DFT results

Calculations on Ta2WReS8 (Pmm2) (-1% biaxial strain in the (010) plane) with PBE+D3(BJ) yield a longest Ta bond length in the first coordination shell of 2.446 Å and a strain along the (010) plane normal of 0.274 %. Calculations on Mo₃WSe₈ (Imm2) with GGA-PBE (remark: doubtful: it includes the strain energy of another functional's geometry) yield a formation energy from the elements of -0.6 eV atom⁻¹. With GGA-PBEsol, we obtain for CuGaPCl (I2₁2₁2₁) ((100) in-plane biaxial strain of -1%) an a-axis length of 5.579 Å, a lattice constant b of 5.568 Å, a c lattice constant of 10.26 Å, a density of 4.163 g cm⁻³, a mean nearest-neighbour (NN) spacing of 2.284 Å and a shortest Cu nearest-neighbour distance of 2.198 Å. Calculations on Zn₂ZrGeO₆ (R3) with rigid-ion Morse (force field) (remark: without LO-TO splitting) yield a highest phonon wavenumber at q = 0 (without LO–TO splitting) of 879 cm-1. With r2SCAN+D3(BJ), we obtain for In₆AlAs₇ (I4̄m2) a computed Eg of 0.6 eV. Calculations on Nb₂WRuO₈ (Cmm2) ((001) in-plane biaxial strain of -1%) with GGA-PBE yield a V/N of 11 Å3/atom. Calculations on WMoSi4 (Cmmm) (+3% biaxial strain in the (100) plane) with rSCAN yield an electronic DOS in a window of about ±0.2 eV centered on the Fermi energy of 0.078 states/eV per atom. With LDA, we obtain for Bi₂FeAlO₆ (R3) ((0001) in-plane biaxial strain of -0.75%) a maximum local spin moment of 4.087 μ_B. With GGA-PBE, we obtain for Li₄PbSe₂I₂ (P4/mmm) (remark: doubtful) a mean high-frequency relative permittivity of 5.705 and an isotropically averaged refractive index n(λ → ∞) of 2.389. With PBEsol+SOC, we obtain for rock-salt CdTe (Fm-3m) an electronic DOS in a window of about ±0.2 eV centered on the Fermi energy of 0.451 states/eV per atom and an average vF of 5.468 10⁵ m/s. Calculations on magnesium monosulfide (P6₃mc) ((0001) in-plane biaxial strain of -1%) with GGA-PBEsol yield an electron effective mass of 0.25 m_e. With GGA-PBE, we obtain for SbGa₂AlN₄ (P4̄2m) an electronic DOS in a window of about ±0.2 eV centered on the Fermi energy of 0.224 states/eV per atom. With PBE+U, we obtain for Eu₂PrGa₄Al₇ (Immm) an a-axis length of 4.346 Å, a lattice constant b of 9.987 Å and a c lattice constant of 13.34 Å. With GFN1-xTB (tight binding), we obtain for HfTi₅N₆ (C2/m) ((010) in-plane biaxial strain of -0.8%) a strain energy Es of 1.363 meV/atom and a mean in-plane stress (negative in compression) of -3.265 GPa. Calculations on tetragonal PbTiO3 (P4mm) (+2.4% uniaxial strain along [110], other dimensions held) with HSE06 yield a computed smallest direct gap of 3.489 eV. With r²SCAN, we obtain for NiAs-type nickel bismuthide (uniaxial strain ∥ [0001]: +2%, transverse dimensions constant) a mean nearest-neighbour (NN) spacing of 2.698 Å, a shortest Ni nearest-neighbour distance of 2.668 Å and a longest Ni bond length in the first coordination shell of 2.728 Å. Calculations on HfZrSe4 (R-3m) (-3% biaxial strain in the (0001) plane) with GGA-PBEsol yield an electronic DOS in a window of about ±0.2 eV centered on the Fermi energy of 0.451 states/eV per atom, a strain energy Es of 27.80 meV/atom and a mean in-plane stress (negative in compression) of -6.412 GPa. With PBE+U, we obtain for lead zirconate titanate 50/50 (Fm3̄m) an electron effective mass of 0.28 m_e. Calculations on TaNbSb₂O₁₀ (Pm) ((001)-plane biaxial strain: +2.4%, cell clamped out of plane) with GGA-PBEsol (remark: doubtful: the gap is so narrow that the bands may be inverted) yield an electron effective mass of 0.36 m_e. Calculations on fcc palladium (under 2.5 GPa) with GFN1-xTB (tight binding) yield a V/N of 16 Å3/atom. In experiments on Pd (Fm-3m) at ambient pressure, the volume is 14.75 Å³/atom (diffraction). Calculations on BaSrZr₂O₆ (Imm2) with r²SCAN yield a V/N of 14 Å3/atom. Calculations on δ-WN (P-6m2) (+2% biaxial strain in the (0001) plane, other dimensions held) with LDA (remark: without LO-TO splitting) yield a highest phonon wavenumber at q = 0 (without LO–TO splitting) of 460 cm-1. Calculations on Sr₂Co₃O₅ (C2/m) with r²SCAN yield a maximum local spin moment of 2.520 μ_B. Calculations on AgCuIn₂ (P4mm) with LDA yield a formation energy from the elements of 0.1 eV atom⁻¹. With r²SCAN, we obtain for CsO (Immm) (on the lattice of RbO) an electron effective mass of 0.73 m_e. With rigid-ion Morse (force field), we obtain for SnSi3O8 (C2/m) (-2% biaxial strain in the (010) plane) a strain energy Es of 11.33 meV/atom and a mean in-plane stress (negative in compression) of -10.24 GPa. With LDA, we obtain for NiAl₂ (I4/mmm) ((001)-plane biaxial strain: +1%, cell clamped out of plane) an electronic DOS in a window of about ±0.2 eV centered on the Fermi energy of 0.261 states/eV per atom and an average vF of 8.199 10⁵ m/s. Calculations on InLiO (P4/mmm) with WC yield a wavenumber of the lowest-lying optical phonon at the Brillouin zone centre (negative if imaginary) of 79.04 cm-1. Calculations on MgSnAs₂ (P3m1) with SCAN yield a V/N of 28 Å3/atom. Calculations on rutile TiO2 (P42/mnm) (-0.5% biaxial strain in the (001) plane) with PET-OMat-S (machine-learned potential) yield a V/N of 11 Å3/atom. In experiments on unstrained TiO2 (P42/mnm), the volume is 10.38 Å³/atom (diffraction). Calculations on K2GeBr6 (P4/mnc) with PBE+D3(BJ) yield a computed smallest direct gap of 0.900 eV. Calculations on α-quartz silicon(IV) oxide (under 4.5 GPa) with GGA-PBE (remark: doubtful) yield a harmonic average of the effective mass of holes over crystal directions of 3.541 m_e.